First-principles data

r2SCAN gives Mn4Al11 [P-1] a shear elastic modulus of 79 GPa and a modulus of elasticity of 184 GPa.

r2SCAN predicts that RuAs4 [P21/c] has a volume of 19.3 Å^3/atom.

r2SCAN gives intermetallic Mn4Co5Ga [P4/mmm] an intermediate-to-maximum principal plasma frequency ratio of 1, a solar-weighted absorptance of a planar surface of 44 %, a luminous transmittance in daylight (10 nm film) of 24 %, a plasmonic quality factor −ε1/ε2 at 300 nm of 0.27, a reflectance at 300 nm of 56 % and a variation of reflectance R with polarisation at 300 nm of 0 points.

PBEsol predicts that nickel beryllium silicide (Ni3Be2Si) [P-3m1] has a ΔHf of -0.56 eV/atom.

r2SCAN+D4 gives alpha-iodic acid a ΔHf of -0.51 eV/atom. Experiment gives it a formation enthalpy of -230.1 kJ/mol, or -0.477 eV/atom (single crystal, 298 K).

PBEsol predicts that Cr3Si-type V3As has a line resistivity at 8 nm linewidth and 300 K (square cross-section) of 83.1 μΩ-cm.

r2SCAN gives lithium cuprate(0 1 1) surface [Immm] a surface energy of 0.63 J/m2.

r2SCAN predicts that chromium ruthenium phosphide (CrRuP) [Pnma] has a maximum on-site magnetic moment of 3.01 Bohr magnetons, a saturation magnetization of 0.00 T and an energy gain of the FM state over the most stable alternative spin configuration of -265 meV per magnetic atom.

r2SCAN+rVV10 gives rubidium molybdenum sulfide (RbMo3S3) [P6_3/m] a calculated density of 5.10 g/cm³, an energy relative to competing phases of -45 meV/atom and a cohesive energy per atom of 4.96 eV/atom.

HSE06 predicts that chalcopyrite-type zinc germanium phosphide has a largest principal value of the lattice thermal conductivity tensor at room temperature (HSE06, phonon BTE) of 41.92 W/mK.

r2SCAN predicts that LaSiTe3 [P21/c] (temperature: 60) has a κL,c(60 K) from DFT (r2SCAN) + phonon BTE of 4.04 W/mK.

r2SCAN predicts that silver nickel fluoride (Ag2NiF6) [P2_1/c] has a volume of 13.4 Å^3/atom.

r2SCAN gives cotunnite hafnium oxide [Pnma] a r2SCAN high-frequency relative permittivity of 5.32. Experiment gives HfO2 (phase not stated) an electronic permittivity of 4 (refractive index squared).

r2SCAN predicts that ω-IrCu2Al7(1 0 2) surface has a surface energy of 1.49 J/m2.

r2SCANh predicts that perovskite SrBiO3 has a theoretical smallest valence-to-conduction band separation at the same k-point of 2.16 eV, a theoretical band gap with SOC of 1.22 eV, a calculated density of 7.46 g/cm³ and an energy relative to competing phases of 4 meV/atom.

r2SCAN+rVV10 predicts that CeTi2O6 [C2/c] has a ΔHf of -3.47 eV/atom. When CeTi2O6 (C2/m) is measured, the formation enthalpy is -3.396 eV/atom (298 K, oxide melt drop solution calorimetry).

AMSET without the carriers' screening of phonons (r2SCAN's bands fitted to HSE06's, with spin-orbit coupling) gives MgZn2Se3 [Cmc21] (temperature: 900, bands: hse06, carriers: electrons, doping: 19) a μe (AMSET, 900 K) of 62 cm²/Vs, an electron mobility μe at 900 K along the second-highest-mobility axis (AMSET) of 63 cm²/Vs, a Fröhlich scattering fraction for electrons in the impurity-free crystal at 900 K of 95 %, an electron POP scattering rate at 900 K (undoped crystal) of 143.3 per ps, a μe (n = 10¹⁹ cm⁻³, 900 K, AMSET) of 52 cm²/Vs and an AMSET n-type conductivity at 900 K for n = 10¹⁹ cm⁻³ of 84 S/cm.

HSE06 predicts that zinc-blende gallium antimonide [F-43m] has a ΔHf of -0.25 eV/atom. As measured, it has a formation enthalpy of -41.8 kJ/mol (298 K).

r2SCAN predicts that Ca2PF [Pmmn] has a calculated density of 2.55 g/cm³, an energy relative to competing phases of 23 meV/atom and a cohesive energy per atom of 4.52 eV/atom.

r2SCAN+U+rVV10 gives rubidium molybdenum bromide (Rb3Mo2Br9) [P6_3/mmc] a maximum on-site magnetic moment of 2.22 Bohr magnetons, a saturation magnetization of 0.00 T and an energy gain of the FM state over the most stable alternative spin configuration of -43 meV per magnetic atom.

r2SCAN gives cadmium zinc sulfide (CdZn2S3) [Imm2] (temperature: 300) a κL,c(300 K) from DFT (r2SCAN) + phonon BTE of 13.35 W/mK.

r2SCAN gives Sc6Ir2O [P21/c] a ΔHf of -1.30 eV/atom.

r2SCAN predicts that the (01-15) surface of zinc hafnium oxide (ZnHfO3) [R-3c] has a surface energy of 1.41 J/m2.

r2SCAN gives the (2 1 0) surface of tungsten aluminum boride (W2AlB2) [P4/mbm] a work function of 4.55 eV.